Calculated properties

Q: What does a learned potential, which relaxed it where DFT didn't give for C₃H₃N₃I (P1̄)?
A: The volume after relaxation with a machine-learning potential only is 14.67 Å³ per atom, the MLIP formation energy of the MLIP-relaxed structure is 0.132 eV/atom and the energy above hull after MLIP-only relaxation is 351 meV atom⁻¹.

Task: estimate the r2SCAN+U result for Fe₂F₅ (C2).
Answer: net spin moment 0.71 μB per atom

Q: What does r2SCAN+rVV10 give for LaAcF₆ (Pmma)?
A: The bulk modulus K is 120 GPa.

Task: estimate the r2SCAN+U result for CuVF₆ (P2₁/c).
Answer: maximum on-site magnetic moment 0.85 Bohr magnetons, μ0M 0.00 T and energy advantage of parallel spin alignment over the best alternative arrangement -43 meV per magnetic atom

Task: estimate the r2SCAN result for AgScP2S6 (P-31c).
Answer: shear modulus μ 12 GPa and modulus of elasticity in tension 30 GPa

Task: estimate the an independent-particle absorption spectrum (r2SCAN, shifted to HSE06's gap) result for RbInH2 (Cmcm) (gap: HSE06, wavelength: 589, thickness: 500).
Answer: computed absorption onset offset E_onset − Eg 0.04 eV, polarization anisotropy of the absorption onset 2.23 eV, theoretical maximum solar cell efficiency for a film 500 nm thick 30.8 %, real refractive index (589 nm) 2.54 and Δn at 589 nm 1.486

Task: estimate the r2SCAN+rVV10 result for Y₂Tc₃NiP₄ (P4̄m2).
Answer: density ρ 6.98 g/cm^3, formation energy with respect to competing phases 103 meV atom⁻¹, atomisation energy per atom 5.75 eV/atom and total DOS at the Fermi energy 0.63 per eV per atom

Q: What does r2SCAN give for lead(II) arsenate (C2)?
A: The net spin moment is 0.00 μB per atom.

Task: estimate the DD-r2SCANH with spin-orbit coupling result for triclinic K₂Mo₄O₁₃.
Answer: computed band-gap energy 5.99 eV

Task: estimate the PBE result for Cs₂MgH₄ (I4/mmm).
Answer: density ρ 3.46 g/cm^3, formation energy with respect to competing phases 6 meV atom⁻¹ and atomisation energy per atom 1.94 eV/atom

Task: estimate the PBE result for K₃TaTe₄ (Cmc2₁).
Answer: average volume per atom 41.0 Å³ per atom

Task: estimate the r2SCAN result for CsMnAs (P4/nmm).
Answer: density ρ 4.94 g/cm^3, formation energy with respect to competing phases -137 meV atom⁻¹ and atomisation energy per atom 2.92 eV/atom

Task: estimate the r2SCAN result for KRuIrO₆ (P312).
Answer: formation enthalpy -1.10 eV/atom

Q: What does r2SCAN+U+rVV10 give for Mn₂F₅ (Pc)?
A: The net spin moment is 1.29 μB per atom.

Q: What does r2SCAN give for magnesium thiogallate (I4̄)?
A: The density ρ is 3.12 g/cm^3, the formation energy with respect to competing phases is 6 meV atom⁻¹ and the atomisation energy per atom is 3.82 eV/atom.

Q: What does r2SCAN give for Li₂CuSiO₄ (I4̄2m)?
A: The maximum on-site magnetic moment is 0.66 Bohr magnetons, the μ0M is 0.00 T and the energy advantage of parallel spin alignment over the best alternative arrangement is -3.9 meV per magnetic atom.

Q: What does r2SCAN+rVV10 give for Li4Ni3Mn3O10 (P-1)?
A: The formation enthalpy is -1.92 eV/atom.

Q: What does r2SCAN give for β-lithium aluminum hydride?
A: The average volume per atom is 8.9 Å³ per atom.
As measured, LiAlH4 (P21/c) has a volume of 11.47 Å³/atom (diffraction).

Task: estimate the r2SCAN result for MnFe₂CoB₄ (Pm).
Answer: energy advantage of parallel spin alignment over the best alternative arrangement -32 meV per magnetic atom

Q: What does r2SCAN+U give for Cs₂MnO₃ (Cmcm)?
A: The computed minimum vertical gap between the valence and conduction bands is 1.49 eV.

Q: What does r2SCAN+rVV10 give for delafossite AgInO2 (R-3m)?
A: The shear modulus μ is 30 GPa and the modulus of elasticity in tension is 84 GPa.

Task: estimate the r2SCAN result for orthorhombic yttrium manganite.
Answer: density ρ 5.64 g/cm^3, formation energy with respect to competing phases -25 meV atom⁻¹ and atomisation energy per atom 6.20 eV/atom
In experiments on YMnO3 (hexagonal, P63cm), the density is 5.14 g/cm³ (single crystal).

Q: What does an optimally tuned hybrid (PBE-based) give for β-Li3PO4 (Pmn21)?
A: The computed Eg,dir − Eg,fund (OT hybrid functional) is 0.13 eV, the tuned fraction of short-range exact exchange is 38.3 % and the spread of the WF selected for tuning is 1.80 Å².

Task: estimate the r2SCAN result for Sc6Co2In (Immm).
Answer: maximum on-site magnetic moment 0.79 Bohr magnetons, μ0M 0.01 T, unsigned degree of spin polarisation at EF 4 % and energy advantage of parallel spin alignment over the best alternative arrangement 4 meV per magnetic atom

Task: estimate the PBE result for Nb₅Pt₃B (P6₃/mcm).
Answer: density ρ 12.21 g/cm^3, formation energy with respect to competing phases 44 meV atom⁻¹, atomisation energy per atom 7.01 eV/atom and total DOS at the Fermi energy 0.82 per eV per atom

Task: estimate the r2SCAN result for MgCuZn (Imma).
Answer: density ρ 5.72 g/cm^3, formation energy with respect to competing phases -19 meV atom⁻¹, atomisation energy per atom 2.57 eV/atom and total DOS at the Fermi energy 0.23 per eV per atom

Task: estimate the r2SCAN+rVV10 result for RbNi₃O₆ (P6₃/mcm).
Answer: formation enthalpy -1.23 eV/atom

Task: estimate the r2SCAN+rVV10 result for InAlAs₂ (Pmc2₁).
Answer: net spin moment 0.00 μB per atom

Q: What does r2SCAN give for LiCuS (F4̄3m)?
A: The net spin moment is 0.00 μB per atom.

Task: estimate the PBE result for PdRuF₈ (Imm2).
Answer: net spin moment 0.20 μB per atom

Q: What does HSE06 give for BiZnO₂I (P4mm)?
A: The computed minimum vertical gap between the valence and conduction bands is 3.33 eV.

Q: What does r2SCANh give for Li₇N₂F (Cmmm)?
A: The net spin moment is 0.00 μB per atom.